DFT results

## BaSrZrTiO6 (Pmm2), +3% biaxial strain in the (001) plane
PBEsol results
theoretical energy gap: 2.27 eV

## MnCoSr₂O₅ (P4/mmm, #123)
BLYP results
remark: doubtful: it includes the strain energy of another functional's geometry
enthalpy of formation: -2.21 eV/atom

## B2TaNbO8 (I-4m2)
LAK results
remark: doubtful: it includes the strain energy of another functional's geometry
enthalpy of formation: -2.90 eV/atom

## cubic lead hafnate (Pm3̄m, #221)
HSE06 results
theoretical energy gap: 3.53 eV
lab value: PbHfO3 (perovskite, Pbam): band gap 3.4 eV (optical measurement)

## LiNa₂Se₃ (Cmcm, #63), at the lattice parameters of Na₂LiS₃
PBEsol results
mean density of states in a window of roughly ±0.4 eV centred on EF: 0.278 states/eV per atom

## ScInO₃ (C2/m, #12)
PBEsol results
theoretical energy gap: 2.86 eV

## Ni₃PF₁₂ (Im3̄m, #229)
PBE+U results
enthalpy of formation: -2.38 eV/atom

## NiCoMn₂ (Fm3̄m, #225), at 6 GPa
PBEsol results
mean density of states in a window of roughly ±0.2 eV centred on EF: 0.907 states/eV per atom
⟨vF⟩: 2.100 10⁵ m/s
spin polarization near the Fermi level: 23.34 %
largest local spin magnetic moment μ_spin: 3.080 μB

## Na₂IBr (P4/mmm, #123)
LAK results
enthalpy of formation: -1.74 eV/atom

## TiZrBa₂O₆ (Amm2, #38), +1% strain along the [100] axis, no transverse cell relaxation
PBE results
CBM effective mass: 0.76 mₑ

## Fe4CoNi5 (P4/mmm)
PBEsol results
magnetic moment per atom: 1.47 Bohr magnetons per atom

## Sr2RuNbO6 (P4/mmm)
PBE results
mean density of states in a window of roughly ±0.2 eV centred on EF: 0.277 states/eV per atom
spin polarization near the Fermi level: -10.24 %
largest local spin magnetic moment μ_spin: 0.536 μB

## ZrNiSi2 (Pmn21), +1.5% biaxial strain in the (100) plane
PBEsol results
mean density of states in a window of roughly ±0.2 eV centred on EF: 0.295 states/eV per atom
strain energy Es: 4.558 meV per atom
average in-plane stress (tensile positive): 3.480 GPa

## TiSiC₂ (P3m1, #156)
PBE results
remark: doubtful
hole effective mass (harmonic mean over directions): 0.781 mₑ

## Ni₃CoSi₈ (P4/mmm, #123), +1% (001) biaxial strain
PBE results
unit cell dimension a: 3.872 Å
lattice constant c: 10.65 Å
crystallographic density Dx: 4.780 g/cm³
mean nearest-neighbour distance: 2.336 Å
d_min(Co–first shell): 2.333 Å
maximum distance from Co to its first-shell neighbors: 2.333 Å

## indium monotelluride (InTe), nanosheet
WC results
theoretical energy gap: 1.36 eV

## LaNi4Cu (P-6m2)
SCAN results
magnetic moment per atom: 0.17 Bohr magnetons per atom

## hafnium diboride (HfB₂) (P6/mmm, #191), at the lattice parameters of AlB₂
LDA results
frequency of the lowest Γ-point optical mode (negative values denote imaginary frequencies): 558.9 cm⁻¹

## Si3Ge2Sn (P3m1), +1.2% biaxial strain in the (0001) plane
PET-OMat-S (machine-learned potential) results
strain energy Es: 3.092 meV per atom
average in-plane stress (tensile positive): 1.690 GPa

## In2AlP3 (P3m1)
LDA results
enthalpy of formation: -0.33 eV/atom

## SnGe (I4̄m2, #119)
LAK results
enthalpy of formation: 0.43 eV/atom

## niobium ditelluride (NbTe₂), nanosheet
SCAN results
electron work function: 4.67 eV

## Ti₂LaKO₆ (P4/mmm, #123)
r2SCAN results
remark: doubtful
hole effective mass (harmonic mean over directions): 1.181 mₑ

## copper monotelluride (CuTe), nanosheet
PBEsol results
mean density of states in a window of roughly ±0.2 eV centred on EF: 0.319 states/eV per atom